## UNi6Ge6 (space group P6/mmm)
PBEsol results
crystal density: 9.643 g/cm³
average distance from each atom to its closest neighbor: 2.468 Å
cell parameter a: 5.094 Å
lattice constant c: 7.863 Å
⟨d⟩ from the Ni site to its 10 NNs: 2.532 Å

## LaAuZn (space group Pnma)
PET-OMAD-S (machine-learned potential) results
remark: doubtful: it relaxed to a cell whose proportions differ from the given one's by over 8%
polycrystalline shear modulus in the Voigt-Reuss-Hill approximation: 16.18 GPa
VRH-averaged elastic modulus E: 45.17 GPa
highest zone-center phonon frequency of the computed cell: 158.7 cm^-1
isotropic Poisson ratio (VRH): 0.396
longitudinal sound speed in the polycrystalline material: 3.042 km/s
polycrystalline transverse sound velocity: 1.262 km/s

## Co2B3 (space group P63/mmc)
MS-B86bl results
V/N: 8 Å^3/atom

## C8H16N2O8S2 (space group P-1), at 2 GPa
DD-RSH-CAM results
calculated Eg (direct): 6.683 eV

## HfCrIr6 (space group P4/mmm)
LDA results
density of electronic states g(E) within roughly 0.2 eV on either side of the Fermi level: 0.647 states/eV per atom
spin polarization near EF: 15.63 %
polycrystalline shear modulus in the Voigt-Reuss-Hill approximation: 207.1 GPa
VRH-averaged elastic modulus E: 517.8 GPa
elastic tensor component C11: 625.0 GPa
elastic tensor component C12: 150.0 GPa

## Ti2Nb2Si3 (space group R-3m)
r2SCAN results
enthalpy of formation: -0.3 eV per atom

## Mg3BN3 (space group P4/mmm), -0.75% biaxial strain in the (100) plane
PET-MAD-S 1.6 (machine-learned potential) results
V/N: 11 Å^3/atom
experiment: unstrained Mg3BN3 (P63/mmc): volume 12.46 Å³/atom (diffraction)

## Cu3Pb (space group R-3m)
EAM (force field) results
bulk elastic modulus: 176 GPa

## C8H6Cl2N2 (space group Pca21)
r2SCAN+rVV10 results
remark: doubtful: it includes the strain energy of another functional's geometry
enthalpy of formation: -0.1 eV per atom

## IrNi3Ge2Si2 (space group Pm), -2.4% uniaxial strain along [001]
PBEsol results
density of electronic states g(E) within roughly 0.2 eV on either side of the Fermi level: 0.299 states/eV per atom
energy relative to the unstrained structure: 3.805 meV atom⁻¹
longitudinal stress in uniaxial tension (+) or compression (−): -3.709 GPa

## Hf3Ti2O10 (space group R-3m)
HSE06 results
remark: doubtful: it includes the strain energy of another functional's geometry
enthalpy of formation: -3.4 eV per atom

## C4H6Cl10Si4 (space group P-1), at 4 GPa
rVV10 results
V/N: 15 Å^3/atom
experiment: C4H6Cl10Si4 (P-1) at ambient pressure: volume 18.94 Å³/atom (293 K, diffraction)

## Rb2CuPo2 (space group Ibam), +1.5% biaxial strain in the (001) plane
PET-MAD-S 1.6 (machine-learned potential) results
energy relative to the unstrained structure: 1.638 meV atom⁻¹
mean in-plane normal stress in the tension-positive convention: 0.445 GPa

## Nb6Mo5Co (space group Immm)
SOGGA11 results
enthalpy of formation: -0.1 eV per atom

## Zn2HfSe4 (space group I-42m)
PBEsol results
remark: without LO-TO splitting
ω_max(Γ): 235 cm^-1

## Na2Bi2O2SSe (space group Cm)
HSE06 results
calculated band-gap energy: 2.0 eV